HSE06 run on AlGaCdSe4 (I-4, no. 82) finished: calculated bandgap energy = 2.60 eV
optB86b-vdW run on orthorhombic GeS (Pnma) finished: calculated bandgap energy = 1.07 eV; vs experiment: band gap 1.59 eV (single crystal, room-temperature absorption)
HSE06 run on NaLaMgWO6 (C2/m) finished: calculated bandgap energy = 4.63 eV
r²SCAN run on SnHgSr (P63mc, no. 186) finished: calculated bandgap energy = 0.00 eV
r²SCAN run on Fe6AlGe (P4/mmm) finished: calculated bandgap energy = 0.00 eV
r2SCAN+rVV10 run on ScTeS (Cmcm, no. 63) finished: calculated bandgap energy = 0.00 eV
HSE06 run on MoNdO4 (P21/c, no. 14) (remark: 4f levels left out) finished: calculated bandgap energy = 1.48 eV
HSE06 run on HgCuAgSiTe4 (I-4, no. 82) finished: calculated bandgap energy = 1.09 eV